Calculated properties

cadmium hafnate (CdHfO3) [R3c]
functional: DFT-PBEsol
remark: doubtful
average volume per atom: 12.6 Å³/atom

Pb2SeTe [R-3m]
functional: DFT-PBE
average volume per atom: 32.5 Å³/atom

L10 PdAu
functional: DFT (LDA)
average volume per atom: 15.3 Å³/atom

SnGeSb4Te2S6 [Cm]
functional: DFT (LDA)
average volume per atom: 24.5 Å³/atom

Ta2MoCo [Fm-3m]
functional: PET-OMat-S (machine-learned potential)
average volume per atom: 15.7 Å³/atom

CdGeS2 [Pm]
functional: DFT-PBEsol
average volume per atom: 19.7 Å³/atom

Ba2PtAuAs2 [P-6m2]
functional: SevenNet-0 (machine-learned potential)
average volume per atom: 27.4 Å³/atom

CsYCdN2 [P222]
functional: MACE-MPA-0 (machine-learned potential)
average volume per atom: 26.2 Å³/atom

D03-ordered Fe3Co
functional: PET-OMat-S (machine-learned potential)
average volume per atom: 11.5 Å³/atom

lutetium orthotantalate (LuTaO4) [P2/c]
functional: DFT-PBE
average volume per atom: 12.6 Å³/atom
expt.: volume 11.92 Å³/atom (diffraction)

Ca4Bi2S [Fmmm]
functional: PBEsol+D3(BJ)
average volume per atom: 29.6 Å³/atom

cadmium(II) sulfide (CdS) [P63/mmc]
functional: DFT-PBE
average volume per atom: 21.2 Å³/atom
expt.: CdS (F-43m): volume 24.81 Å³/atom (diffraction)